{"formula": "rhombohedral Li2Ca4HgCd", "sg": "R-3m", "xc": "DFT-PBEsol", "volume [A^3/atom]": 27}
{"formula": "Hf4CN2", "sg": "I-4m2", "case": "-0.75% uniaxial strain along [110]", "xc": "PET-OMat-S (machine-learned potential)", "volume [A^3/atom]": 14}
{"formula": "trigonal Ga3B3N5P", "sg": "P3m1", "xc": "rev-vdW-DF2", "volume [A^3/atom]": 14}
{"formula": "Mg2Cu", "sg": "Fddd", "experiment": "volume = 18.22 Å³/atom (diffraction)", "xc": "DFT-r2SCAN", "volume [A^3/atom]": 18}
{"formula": "hexagonal GaN", "experiment": "volume = 11.52 Å³/atom (diffraction)", "xc": "RPBE", "volume [A^3/atom]": 12}
{"formula": "tetragonal La2YAlO6", "sg": "P4/mmm", "xc": "MACE-MPA-0 (machine-learned potential)", "volume [A^3/atom]": 14}
{"formula": "HfZrTi2O8", "sg": "Pm", "case": "+0.75% uniaxial strain along [010]", "xc": "PET-OMat-S (machine-learned potential)", "volume [A^3/atom]": 19}
{"formula": "trigonal CaBe2As2", "sg": "P-3m1", "case": "+2% uniaxial strain along [0001]", "xc": "PET-OMAD-S+D3(BJ) (machine-learned potential)", "volume [A^3/atom]": 17}